compound; space group; system; functional; result; lab value
AuCs2PO4; #12; -; r2SCAN, of the electrons alone, at long wavelengths; "refractive index anisotropy (Δn) 0.105; real part of the refractive index 1.609"; -
CuHg2AlS4; I-4; -; HSE06; minimum vertical separation between the two lowest conduction bands near the CBM (HSE06, up to 5 eV) 1.81 eV; -
BS; #164; -; optB86b-vdW; "D_calc 2.57 g/cm3; decomposition energy ΔEd (compound minus competing phases) 6 meV atom⁻¹"; -
BAsO3; #198; -; r2SCAN; "shear modulus μ 4 GPa; elastic modulus (E) 11 GPa"; -
Li3Ni7TiO11; P1; -; r2SCAN; volume per atom 8.8 Å³ per atom; -
AlBiSe2; #166; (01-15) facet; r2SCAN; specific surface energy 0.27 J/m²; -
half-Heusler NiScSb; -; temperature: 300, bands: hse06, carriers: holes, doping: 19; AMSET without the carriers' screening of phonons (r2SCAN's bands fitted to HSE06's, without spin-orbit coupling); "μp at 300 K from AMSET 415 cm²/Vs; μh (AMSET, 300 K, second-best axis) 415 cm²/Vs; polar optical phonon (POP) fraction of intrinsic hole scattering at 300 K 92 %; hole POP scattering rate at 300 K (undoped crystal) 12.1 per ps; hole drift mobility μ computed using AMSET at a carrier density of 10¹⁹ cm⁻³ and 300 K 205 cm²/Vs; p-type conductivity at p = 10¹⁹ cm⁻³ and 300 K (AMSET) 328 S/cm"; hole mobility 24 cm²/(V s) (polycrystal, 295 K, Hall mobility, Hall effect)
Bi2Se3O10; #15; -; G0W0 with spin-orbit coupling; calculated E_gap 5.41 eV; -